VPtSSe₃ in Pm | DFT-PBE | maximum local spin moment 1.090 Bohr magnetons
cubic LaFeO₃ in Pm-3m, pressurized to 5 GPa | PBEsol+U (remark: doubtful) | maximum local spin moment 4.352 Bohr magnetons [experiment: LaFeO3 (Pnma) at ambient pressure: ordered moment 4.6 μB (for Fe)]
BaNi₂B₂O₆ in I4/mcm | DFT-r2SCAN | maximum local spin moment 1.670 Bohr magnetons
BaMnO2 in R-3m | r2SCAN+rVV10 | maximum local spin moment 4.531 Bohr magnetons
CaCuNiF₆ in P-31c | PBE+U | maximum local spin moment 1.840 Bohr magnetons
LiFeZrO₄ in Imma | PBE+U | maximum local spin moment 4.270 Bohr magnetons
K₃Co₂F₉ in P6₃/mmc | PBE+U | maximum local spin moment 3.230 Bohr magnetons
orthorhombic MnNiGe in Pnma | DFT-PBE | maximum local spin moment 3.020 Bohr magnetons
Cs2Fe4Zn2O7 in P42/mnm | DFT-r2SCAN | maximum local spin moment 3.540 Bohr magnetons
MnGeO3 in R3c, at 7.5 GPa | PBEsol+U (remark: not the ground state) | maximum local spin moment 4.624 Bohr magnetons [experiment: MnGeO3 (orthopyroxene (enstatite type), Pbca) at ambient pressure: ordered moment 4.27 μB (for Mn, 4.2 K, first Mn sublattice, neutron diffraction)]
LaV₃O₉ in P2₁/m | DFT-r2SCAN | maximum local spin moment 0.000 Bohr magnetons
NaAgCuF₄ in Pc | PBE+D3 | maximum local spin moment 0.693 Bohr magnetons
Fe in Fm-3m | DFT-PBE (remark: doubtful) | maximum local spin moment 1.048 Bohr magnetons [experiment: Fe (γ, Fm-3m): ordered moment 0.7 μB (for Fe, neutron diffraction)]
Mg₄MnO₅ in R-3m | PBE+U | maximum local spin moment 4.527 Bohr magnetons
La2MnAlO6 in P4/mmm, at 4 GPa | DFT-HSE06 | maximum local spin moment 3.339 Bohr magnetons
HgFe2S4 in Fd-3m | DFT-HSE06 | maximum local spin moment 1.164 Bohr magnetons
MnPS₃ in C2/m | rSCAN | maximum local spin moment 4.354 Bohr magnetons [experiment: ordered moment 4.43 μB (for Mn, by neutron diffraction)]
La₅MnOs₃O₁₆ in P-1 | PBE+U | maximum local spin moment 4.530 Bohr magnetons
HfMoN₂F₂ in P-4m2, constrained to the HfZrN₂F₂ lattice | TPSS | maximum local spin moment 1.782 Bohr magnetons
La₂ScFeO₆ in P4/mmm, pressurized to 5 GPa | DFT-HSE06 (remark: doubtful) | maximum local spin moment 1.833 Bohr magnetons
VBr₂ in P-3m1, constrained to the VI₂ lattice | DFT-r2SCAN | maximum local spin moment 2.599 Bohr magnetons
Ca3ZnCrO6 in R-3c | PBE+U | maximum local spin moment 1.990 Bohr magnetons
HfTi2VO8 in Pm, +1.6% uniaxial strain along [100] | DFT-r2SCAN | maximum local spin moment 0.785 Bohr magnetons | energy relative to the unstrained structure 1.306 meV per atom | uniaxial stress (tension positive) 2.501 GPa
CaMnF₄ in I4/mcm | PBE+U | maximum local spin moment 4.690 Bohr magnetons